Computed values

Crystal & Space group & Case & Functional & Remark & Result & experiment \\
\hline
LiDy4Se5 & I4/m & - & r²SCAN & 4f levels left out & theoretical band gap Eg 0.00 eV & - \\
CaHfSb2 & R-3m & - & r²SCAN+rVV10, harmonic & - & r2SCAN frequency of the lowest optical mode at Γ (negative values denote imaginary frequencies) 108 1/cm; r2SCAN maximum zone-center phonon frequency without the nonanalytic correction 197 1/cm; lowest phonon frequency at cell-doubling wave vectors from r2SCAN (negative values denote imaginary modes) 45 1/cm; phonon ω_min (r2SCAN, negative if imaginary, else 0) 0 1/cm; highest r2SCAN phonon frequency 206 1/cm; mean vibrational frequency from the r²SCAN functional 127 1/cm & - \\
La3InTe6 & P21212 & - & r²SCAN & - & formation energy -1.52 eV/atom & - \\
CaMn2F6 & P-31m & ion: F, by: vacancy, directions: 3 & a search for hops corrected in HSE06 (with a learned potential, which alone relaxed some or all structures) & here with no correction for the supercell's size & activation energy for fluorine migration in all three dimensions by the vacancy mechanism, calculated with HSE06 0.63 eV & - \\
AuSn3Se2 & I4/mmm & - & r²SCAN & - & total magnetic moment per atom 0.00 μB/atom & - \\
Zn8GeSi7Sb16 & I-4 & - & HSEsol & - & total magnetic moment per atom 0.00 μB/atom & - \\
NaTl-type LiGa & - & - & r²SCAN & - & V/N 14.7 Å^3/atom & volume = 14.54 Å³/atom (diffraction) \\
MoAlB MAB phase & Cmcm & - & RPA on RPBE's orbitals, for r²SCAN's lowest face & - & RPA surface energy 2.02 J m⁻² & - \\
Y5AsTe4(110) & I4/mmm & - & r²SCAN & - & non-dissociative H2O adsorption energy with the r2SCAN functional -0.84 eV & - \\
Bi2MoO6(011) & Aea2 & - & r²SCAN & - & surface energy γ 0.61 J m⁻² & - \\
BaGa(BO$_3$)F$_2$ & P6$_3$/m & Cu on the B site & the study of a defect (r²SCAN, against HSE06's band edges) & - & defect formation energy at mid-gap under the most favorable growth conditions 2.63 eV & - \\
Cu2SiSeS2(110) & Cmc21 & - & r²SCAN & - & surface energy γ 0.41 J m⁻² & - \\
CeFeB4(211) & Pbam & - & r²SCAN & on (211), with the saddle 0.24 eV below the gas & NH3 dissociation barrier starting from the gas-phase molecule at the r2SCAN level 0.00 eV & - \\
LiCd4TeSe3 & R3m & no spin & r²SCAN+rVV10 & - & formation energy -0.60 eV/atom & - \\
CaCu4As3(102) & P4/mmm & - & the study of adsorption in HSE06+D4 (starting from r²SCAN's structures) & - & energy of adsorption of hydrogen from D4-corrected HSE06 -0.08 eV; HSE06-D4 adsorption energy of CO -0.58 eV; HSE06+D4 adsorption energy difference ΔE_H* − ΔE_CO* 0.50 eV & - \\
Ba5Hf4S13 & I4/mmm & - & r²SCAN+rVV10 & - & incompressibility 75 GPa & - \\
Y2ZrN3 & C2/m & - & r²SCAN & - & rigidity modulus 147 GPa; Young's modulus E 354 GPa & - \\
Cr7ReN16 & P-6m2 & - & HSE & - & theoretical band gap Eg 0.42 eV & - \\
Ge12Sb6NTe24 & Cm & no spin & r²SCAN+rVV10 & - & V/N 29.4 Å^3/atom & - \\
AlB2-type niobium diboride(10-11) & - & - & r²SCAN & - & non-dissociative H2 adsorption energy with the r2SCAN functional -0.34 eV & - \\
ErZn12 & I4/mmm & - & r²SCAN & - & minimum anti-site pair energy 1.75 eV & - \\
Ag3InGa2Se6 & I-4 & - & r²SCAN & - & V/N 25.9 Å^3/atom & - \\
Ca3(TeO3)2Br2 & C2/m & - & r²SCAN+rVV10 & - & calculated density 3.97 g/cm3; E_hull (compound itself excluded from the hull) 60 meV per atom; cohesive energy of the solid 4.63 eV/atom & - \\
NZP-type calcium zirconium phosphate & - & - & r²SCAN+rVV10 & - & formation energy -3.04 eV/atom & - \\
rankinite (tricalcium disilicate) & - & Cr_Si center & the study of a defect in HSE06 (with r²SCAN's lattice and size correction) & - & donor level below the CBM (HSE06) 4.19 eV; defect acceptor ionization energy EA − EV calculated with HSE06 4.35 eV; deepest defect level from the nearest band edge (HSE06) 2.00 eV & - \\
Al2GeS & I-42d & - & r²SCAN & - & V/N 21.8 Å^3/atom & - \\
TeSO4 & Cc & Fe on Te's site & the study of a defect (r²SCAN, along one configuration coordinate) & - & full width at half maximum of the defect emission at 300 K 0.60 eV; Huang-Rhys factor of the defect 12.6 & - \\
Ti3PdO & Cmcm & - & r²SCAN & - & rigidity modulus 74 GPa; Young's modulus E 196 GPa & - \\
GaAl3O6 & R-3 & interstitial Be & r²SCAN, against HSE06's band edges & - & EC − ED 0.95 eV; depth of the defect's deepest level from the nearer band edge 1.13 eV & - \\
Li2FePd3 & P4/mmm & - & r²SCAN & - & largest site-resolved magnetic moment 3.47 Bohr magnetons; saturation magnetization 0.57 T; Fermi-level spin polarization magnitude 54 %; energy of the lowest non-ferromagnetic order relative to the ferromagnetic state 4 meV per magnetic atom & - \\
SrCaAl4O8 & Imm2 & - & r²SCAN & - & formation energy -3.32 eV/atom & - \\
LiNbO3-type zinc tin trioxide & - & - & HSE & - & HSE06 conduction-band complexity factor 1; HSE06 electron effective mass along the lightest direction 0.24 m0; HSE06 electron effective mass along the heaviest direction 0.24 m0; assured Nv*K* for electrons (HSE06) 1; assured electron DOS mass mde calculated with the HSE06 hybrid functional 0.24 m0; min[E_CB2(k) − E_CB1(k)] for k near the CBM (HSE06, up to 5 eV) 4.53 eV & - \\